Computed values

YCo2Sb2 (space group I4/mmm) by HSE06 → calculated band gap 0.00 eV
trigonal Ge$_5$Si$_{10}$C (space group No. 156) by GFN1-xTB (tight binding) → density of states within about 0.4 eV of the Fermi level 0.153 states/eV per atom
cubic Heusler Mn3Ge (space group Fm-3m) by HSE06 → density of states within about 0.2 eV of the Fermi level 0.271 states/eV per atom, spin polarisation near the Fermi level 34.64 %, largest spin moment on one atom 3.468 μB; vs expt.: Mn3Ge (D0_19, P63/mmc): ordered moment = 2.4 μB (for Mn, 77 K, composition Mn3.4Ge)
tetragonal LaCoNb$_2$O$_7$Cl (space group No. 123) by r²SCAN-L → density of states within about 0.4 eV of the Fermi level 0.244 states/eV per atom, spin polarisation near the Fermi level -93.74 %, largest spin moment on one atom 2.582 μB; vs expt.: ordered moment = 3.5 μB (for Co, neutron powder diffraction)
Pr2Fe2O3Se2 (space group I4/mmm), +1.5% biaxial strain in the (001) plane by HSE06 → magnetic moment 1.33 μB per atom
tetragonal Ni$_2$AuAl (space group No. 123) by LDA → volume 12.3 Å³ per atom
monoclinic Sc$_6$GeTe$_4$S (space group No. 12) by PBEsol → density of states within about 0.4 eV of the Fermi level 0.540 states/eV per atom
tetragonal GeZrTi$_2$O$_8$ (space group No. 89), constrained to the HfZrTi$_2$O$_8$ lattice by TM → calculated smallest direct gap 0.486 eV
CuGa4MnSe8 (space group R3m) by PET-OMat-S (machine-learned potential) → lowest optical phonon at the zone centre (negative if imaginary) 39.41 cm⁻¹
MgRhF6 (space group P-3) by PBEsol → magnetic moment 0.08 μB per atom
rhombohedral HfSn$_3$S$_7$Se (space group No. 160) by r2SCAN → volume 24.0 Å³ per atom
tetragonal Ba$_2$ScTaO$_6$ (space group No. 123), uniaxial strain ∥ [001]: -0.5% by r2SCAN → volume 14.0 Å³ per atom